Computed values

Compound & Space group & Theory & Result & experimental value \\
\hline
Co$_{2}$Si$_{2}$Zr & I4/mmm & r²SCAN & minimum cobalt–silicon bond distance d$_{min}$ 2.22 Å; minimum zirconium–silicon bond distance d$_{min}$ 2.88 Å & - \\
C$_{6}$H$_{12}$Cl$_{2}$MnN$_{4}$O$_{2}$ & P2$_{1}$/c & r2SCAN+rVV10 & effective mass of holes in the a direction 18 m_0 & - \\
LaNi2RhGa4 & R-3m & r²SCAN & shear modulus of elasticity 52.9 GPa; Young's modulus 137 GPa; Poisson ratio 0.30; ρ$_{calc}$ 7.97 g cm⁻³; bulk modulus −V(∂P/∂V) 110 GPa; universal elastic anisotropy index 1.5 & - \\
Mg$_{3}$TiZn$_{8}$ & P3m1 & r²SCAN & Ti 3d PDOS at E$_{F}$ (states/eV/Ti atom) 1.72; Zn 3d PDOS at E$_{F}$ (states/eV/Zn atom) 0.008 & - \\
stannite-type Cu$_{2}$GeHgS$_{4}$ & - & r²SCAN & CBM effective mass 0.10 m_0 & - \\
C$_{20}$H$_{14}$ClNO$_{3}$ & P$\bar{1}$ & r2SCAN+rVV10 & minimum hydrogen–oxygen bond distance d$_{min}$ 1.00 Å; minimum hydrogen–nitrogen bond distance d$_{min}$ 1.01 Å; minimum carbon–hydrogen bond distance d$_{min}$ 1.08 Å; minimum carbon–oxygen bond distance d$_{min}$ 1.24 Å; minimum carbon–nitrogen bond distance d$_{min}$ 1.37 Å; closest C–C contact distance 1.38 Å & - \\
orthorhombic-I O$_{2}$Zr & - & HSE & computed lowest direct bandgap 5.52 eV; bandgap calculated with spin–orbit coupling (SOC) 5.38 eV & O2Zr (monoclinic, P21/c): smallest direct gap 5.3 eV (electron energy loss spectroscopy); O2Zr (phase not stated): band gap 5.8 eV (gate oxide) \\
Ge$_{4}$Pd$_{4}$Sr$_{3}$ & Immm & r²SCAN & 4d orbital population per Pd atom (occupied states) 9.4; mean energy of the filled palladium 4d states measured from the Fermi level -3.30 eV; 4s orbital population per Ge atom (occupied states) 1.5; mean energy of the filled germanium 4s states measured from the Fermi level -8.67 eV; 4p orbital population per Ge atom (occupied states) 3.2; mean energy of the filled germanium 4p states measured from the Fermi level -2.67 eV & - \\
BrLiO$_{2}$Po & P2$_{1}$/m & HSE & computed lowest direct bandgap 4.38 eV; bandgap calculated with spin–orbit coupling (SOC) 3.52 eV; computed minimum direct band gap with spin-orbit coupling 3.71 eV & - \\
Au$_{3}$Ga & Cmcm & r²SCAN & average QTAIM atomic volume of Au 19.2 Å^3; average QTAIM atomic volume of Ga 12.1 Å^3 & - \\
NpO$_{8}$P$_{2}$Ra & C2/c & HSE & computed lowest direct bandgap 3.84 eV & - \\
Ag4Au3Sn & Immm & r²SCAN & maximum ρλ over the transport axes 13.7 ×10⁻¹⁶ Ω m² & - \\
monoclinic Na$_2$HoTmSe$_4$ & P2/m, monoclinic & r2SCAN+rVV10 shifted to the HSE06 gap & RI (λ = 589 nm, ⊥ ab plane) 2.39; refractive index n$_{b}$ at 589 nm 2.57; refractive index along the a axis at 589 nm 2.57 & - \\
Co$_{2}$PdTe$_{6}$ & P$\bar{3}$1m & r2SCAN+rVV10 & 5p orbital population per Te atom (occupied states) 4.1; mean energy of the filled tellurium 5p states measured from the Fermi level -3.38 eV & - \\
C4H10N8O6Sr & P-1 & HSE & computed band-gap energy 2.93 eV & - \\
SrIn2O4 & Fd-3m & r²SCAN & hydrostatic pressure coefficient of the energy gap 36.6 meV/GPa; computed ∂E$_{g}$/∂(ln V) -4.72 eV; computed direct-gap volume deformation potential a$_{V}$ -5.14 eV; bulk modulus −V(∂P/∂V) 129 GPa & - \\